- In6AsPSb4 (P3m1), superlattice, 2/2 stacking: PET-OMAD-S (machine-learned potential) mean atomic volume 31.9 Å3/atom
- Hg2SeS (P3m1): Stillinger-Weber (force field) c44 19.19 GPa, maximum zone-centre vibrational frequency of the computational cell 338.7 1/cm
- Ga2SeS, 2D form, 180°-twisted bilayer with S in the hollow position: MACE-MPA-0+D3(BJ) (machine-learned potential) bilayer E_bind per unit area 0.293 J m⁻²
- Mo2Co3Pt3 (P-4m2): DFT (PBE) spin polarization P close to the Fermi level 10.85 %, highest spin magnetic moment among all atomic sites 0.838 μB
- Li2VSeS (Cmm2), superlattice, 2/2 stacking: DFT (PBEsol) ΔHf -0.81 eV/atom
- ferroelectric LiTaO3 (R3c): MACE-MPA-0 (machine-learned potential) mean atomic volume 10.9 Å3/atom [measured: volume = 10.56 Å³/atom (diffraction)]
- NaAgCl2 (P4/mmm), superlattice, 3/3 stacking: r2SCAN meta-GGA orientationally averaged effective hole mass (harmonic average) 0.755 m0
- cubic SrTiO3 (Pm-3m): r2SCAN meta-GGA average electron effective mass 0.60 m0 [measured: electron mass = 1.3 m_e (density-of-states, degenerate n-type, Schottky barrier tunnelling)]
- InTe, 2D form, bilayer, parallel stacking, Te over Te: r2SCAN+D3(BJ) bilayer E_bind per unit area 0.136 J m⁻²
- SnS2, 2D form: HSEsol calculated energy band gap 2.35 eV
- Ni2GeSi (Pmm2): DFT (PBEsol) calculated energy band gap 0.00 eV
- BaAgBi (P63/mmc): RPBE bulk elastic modulus 33 GPa
- Bi2Se3, 2D form, 180°-twisted bilayer, Se-on-Bi stacking: TPSS VBM depth below vacuum 5.64 eV
- Bi2SeTe2, sheet, two layers, parallel, Te over Se: DFT (PBE) (remark: doubtful) electron affinity χ 5.23 eV
- Bi2Te3, 2D form, bilayer, parallel stacking, Te over Te: DFT-LDA VBM depth below vacuum 5.29 eV
- Ni4GaGeAl2 (P4/mmm), superlattice, 2/2 stacking: DFT-LDA N(E) within ~0.4 eV of EF 0.390 states/eV per atom
- WSSe, 2D form, 180°-twisted bilayer with Se in the hollow position: PBE+D3(BJ) bilayer E_bind per unit area 0.503 J m⁻²
- Y2TaNbO8 (P2), 1 + 1 superlattice: DFT (PBEsol) orientationally averaged effective hole mass (harmonic average) 1.753 m0
- MoB2 (P63/mmc): PET-MAD-S 1.6 (machine-learned potential) shear modulus (VRH average) 199.5 GPa, modulus of elasticity (Hill average) 472.2 GPa, c11 502.1 GPa, c12 100.8 GPa, c13 127.6 GPa, c33 523.3 GPa [measured: MoB2 (phase not stated): Young's modulus = 569 GPa]
- GaS, sheet: MS2 electron affinity χ 3.76 eV
- AlInGa2As4 (P-4m2), superlattice, 2/2 stacking: DFT (PBEsol) orientationally averaged effective hole mass (harmonic average) 0.075 m0
- ZrNbCN (R3m): DFT (PBE) (remark: doubtful: it includes the strain energy of another functional's geometry) ΔHf -1.12 eV/atom
- Na2Ag2TeSe (P4mm), superlattice, 1/1 stacking: SevenNet-0 (machine-learned potential) bulk elastic modulus 29 GPa
- WMoSe4 (P-6m2): DFT (PBE) average electron effective mass 0.49 m0
- BaNi2AsP (Cmme), superlattice, 2/2 stacking: MACE-MPA-0 (machine-learned potential) shear modulus (VRH average) 28.42 GPa, modulus of elasticity (Hill average) 74.38 GPa
- TaNbW2S4Se4 (Pm), superlattice, 2/2 stacking: r2SCAN+D3(BJ) D_calc 7.490 g/cm3, average nearest-neighbor distance 2.460 Å, length of lattice vector a 5.745 Å, b 3.318 Å, c lattice constant 25.29 Å, angle β between the conventional lattice vectors a and c 92.97 °
- In2Al2SbAs2P (Pmm2), superlattice, 3/3 stacking: DFT (PBE) ΔHf -0.28 eV/atom
- Nb4AlGaC2 (P-6m2), superlattice, 1/1 stacking: AM05 N(E) within ~0.4 eV of EF 0.398 states/eV per atom
- diamond cubic Si (Fd-3m): PET-OMat-S (machine-learned potential) mean atomic volume 20.4 Å3/atom [measured: volume = 20.02 Å³/atom (298 K, diffraction)]
- In2PAs (P-4m2): DFT (PBEsol) shear modulus (VRH average) 28.61 GPa, modulus of elasticity (Hill average) 74.13 GPa, c11 104.9 GPa, c12 28.91 GPa, c13 47.86 GPa, c33 84.79 GPa
- Nb2CN (P-6m2), superlattice, 3/3 stacking: MACE-MPA-0 (machine-learned potential) mean atomic volume 11.3 Å3/atom
- Ni4SbPAs2 (Pmm2), superlattice, 1/1 stacking: DFT (PBEsol) mean atomic volume 14.2 Å3/atom